Calculated properties

WZrN (space group P4/nmm)
functional: LAK
mean density of states in a window of roughly ±0.2 eV centred on EF: 0.878 states/eV per atom

gamma-AlTi, P = 8 GPa
functional: PET-OMat-S (machine-learned potential)
remark: without LO-TO splitting
highest phonon wavenumber at q = 0 (without LO–TO splitting): 341 1/cm

chalcopyrite GaLiTe2, P = 2 GPa
functional: PET-OMAD-S (machine-learned potential)
G_VRH: 13.82 GPa
Young's modulus E in the Hill approximation: 36.98 GPa
C11: 50.22 GPa
C12: 29.48 GPa
C13: 33.10 GPa
C33: 51.92 GPa

Zr2HfCN2 (space group I4mm)
functional: r²SCAN
mean density of states in a window of roughly ±0.2 eV centred on EF: 0.235 states/eV per atom

ordered Mg0.75Zn0.25O (space group P4/mmm), under biaxial strain of -2.4% in the (001) plane, other dimensions fixed
functional: HSE
calculated direct band gap: 5.730 eV

TaNbC (space group P-3m1), 2 + 2 superlattice
functional: r²SCAN
ρλ figure of merit for basal-plane transport: 24.07 10⁻¹⁶ Ω m²
ρλ along the c-axis: 22.60 10⁻¹⁶ Ω m²
Poisson's ratio (Voigt–Reuss–Hill average): 0.277
polycrystalline P-wave velocity: 6.153 km/s
vt (polycrystal): 3.418 km/s
θD^el: 470.6 K

NaNCO (space group R3m)
functional: SevenNet-0 (machine-learned potential)
E_form: -1.02 eV/atom
expt.: formation enthalpy = -405 kJ/mol, or -1.05 eV/atom (298.15 K, critically evaluated thermochemical data)

SnAg2Y (space group Fm-3m)
functional: LAK
softest optical mode frequency at q = 0 (negative if unstable): 76.69 1/cm

C (space group R-3m), ε_biax = -1.5% in the (0001) plane
functional: rev-vdW-DF2
strain energy Es: 16.82 meV atom⁻¹
mean biaxial stress (tension positive): -19.81 GPa

TiSiC2 (space group P3m1)
functional: PET-OMAD-S (machine-learned potential)
C44: 65.66 GPa
Poisson's ratio (Voigt–Reuss–Hill average): 0.308
polycrystalline P-wave velocity: 8.948 km/s
vt (polycrystal): 4.717 km/s
θD^el: 693.8 K

cubic CdF2, ε_biax = +1.6% in the (001) plane
functional: AM05
atomic volume: 13.6 Å3/atom
expt.: unstrained CdF2 (Fm-3m): volume = 13.03 Å³/atom (diffraction)

Ti3CN (space group R3m)
functional: GGA-PBEsol
E_form: -1.24 eV/atom